According to MS-PBEl, BaSrSi (barium strontium silicide) (Pnma) has a theoretical minimum direct energy gap of 0.186 eV.

According to DD-r2SCANH, ordered Ga$_{0.75}$Al$_{0.25}$N (P$\bar{4}$3m) (+2.4% biaxial strain in (001), no Poisson relaxation) has a theoretical minimum direct energy gap of 3.593 eV. Measurements on Ga0.75Al0.25N (alloy, P63mc) find a band gap of 3.95 eV (film, 106 nm, 300 K, spectroscopic ellipsometry).

At the r2SCAN meta-GGA level, ilmenite-type SnTiO3 (R-3) shows a theoretical minimum direct energy gap of 1.776 eV.

At the HSE06 hybrid DFT level, Rb2Se (Fdd2) shows a theoretical minimum direct energy gap of 2.715 eV.

At the HSE06 hybrid DFT level, RbTaO3 (Cmmm) (on the lattice of KTaO3) shows a theoretical minimum direct energy gap of 4.145 eV.

According to HSE06 hybrid DFT, InGa$_6$As$_5$Sb$_2$ (Imm2) (at 1.5 gigapascals) has a theoretical minimum direct energy gap of 0.686 eV.

According to optB86b-vdW, La3CuSnSe7 (P63) (biaxial ε_∥ = -1.2%, (0001) plane) has a theoretical minimum direct energy gap of 1.246 eV.

According to HSE06 hybrid DFT, Ag$_2$P$_2$O$_7$ (C2/m) has a theoretical minimum direct energy gap of 0.767 eV, a modulus of rigidity (Hill average) of 30.13 GPa, a VRH Young's modulus of 78.66 GPa, a VRH Poisson's ratio of 0.305, an isotropic aggregate V$_P$ of 4.880 km/s and an isotropic aggregate V$_S$ of 2.583 km/s.

According to HSE06 hybrid DFT, Al$_5$As$_3$Bi$_2$ (R3m) has a theoretical minimum direct energy gap of 0.538 eV and a directionally averaged hole effective mass (harmonic mean) of 0.152 m_e.

According to HSE06 hybrid DFT, FrLuTe$_2$ (francium lutetium telluride) (P6$_3$/mmc) has a theoretical minimum direct energy gap of 2.378 eV and a directionally averaged hole effective mass (harmonic mean) of 0.401 m_e.

At the DFT (PBEsol) level, ordered MgS$_{0.6}$Se$_{0.2}$Te$_{0.2}$ (Imm2) shows a theoretical minimum direct energy gap of 1.867 eV.

According to DSH, Ge$_3$PO$_4$F$_3$ (P1) has a theoretical minimum direct energy gap of 7.347 eV.

At the mBJ level, TiSiC$_2$ (P$\bar{4}$m2) (at 4.5 gigapascals) shows a theoretical minimum direct energy gap of 1.086 eV.

According to HSEsol, ordered SnS$_{1.5}$Te$_{0.5}$ (Pm) has a theoretical minimum direct energy gap of 0.586 eV.

According to HSE06 hybrid DFT, B$_4$P$_2$AsSb (P$\bar{4}$m2) (-4.5% axial strain in the [001] direction) has a theoretical minimum direct energy gap of 1.205 eV.

At the evGW0@PBEsol level, 2H-GaP shows a theoretical minimum direct energy gap of 2.267 eV. In the lab, GaP (P63mc) shows a band gap of 2.19 eV (nanostructure, film, 10 K, photoluminescence excitation).

According to HSE06 hybrid DFT, LiSnNO (R3m) has a theoretical minimum direct energy gap of 2.237 eV.

At the r2SCAN meta-GGA level, trigonal K$_2$SiH$_6$ shows a theoretical minimum direct energy gap of 2.532 eV.

At the HSE06 hybrid DFT level, Sn6STe5 (P-3m1) (on the lattice of Pb6STe5) shows a theoretical minimum direct energy gap of 0.403 eV.

According to HSE06 hybrid DFT, BiSeO (I4/mmm) (at 6 gigapascals) has a theoretical minimum direct energy gap of 1.343 eV.

At the DFT (PBEsol) level, ordered Cs$_{0.5}$K$_{0.5}$Br (R$\bar{3}$m) (at 2 gigapascals) shows a theoretical minimum direct energy gap of 4.520 eV.

According to HSE06 hybrid DFT, Li$_3$Sb (lithium antimonide) (Pm$\bar{3}$n) has a theoretical minimum direct energy gap of 0.894 eV. As measured, Li3Sb (Fm-3m) has a smallest direct gap of 3.1 eV (film, optical).

At the evGW0@r2SCAN level, Rb2PdSe2 (Immm) (on the lattice of Cs2PdSe2) shows a theoretical minimum direct energy gap of 2.942 eV.

At the HISS level, SrLaAuSTe2 (Cmcm) (+0.8% biaxial strain in the (001) plane) shows a theoretical minimum direct energy gap of 1.706 eV.

According to HSE06 hybrid DFT, CsLiPdF$_6$ (cesium lithium palladium fluoride) (P312) has a theoretical minimum direct energy gap of 4.576 eV.

According to r2SCAN50, RbTaSCl$_4$ (C2) has a theoretical minimum direct energy gap of 6.381 eV.

At the TASK level, B5N3PAs (Imm2) (at 8 GPa) shows a theoretical minimum direct energy gap of 0.792 eV.

At the TASK level, ordered Mg$_{0.5}$Cd$_{0.5}$Te (P$\bar{4}$m2) (at 0.5 gigapascals) shows a theoretical minimum direct energy gap of 2.954 eV.

At the DFT-LDA level, AlN (P42/mnm) shows a theoretical minimum direct energy gap of 3.937 eV. Measurements on AlN (F-43m) find a smallest direct gap of 5.93 eV (film, spectroscopic ellipsometry).

According to DD-RSH-CAM, KAsO$_3$ (R$\bar{3}$) has a theoretical minimum direct energy gap of 7.269 eV.

At the CAM-B3LYP level, ordered Cd$_{0.2}$Hg$_{0.4}$Zn$_{0.4}$Se (I$\bar{4}$m2) (-2% isotropic strain within the (001) plane) shows a theoretical minimum direct energy gap of 3.217 eV, an E(ε) − E(0) of 4.327 meV per atom and a mean in-plane stress σ$_∥$ (positive = tensile) of -1.313 GPa.

At the revTPSS level, Zr2TiGeO8 (Imm2) shows a theoretical minimum direct energy gap of 2.304 eV.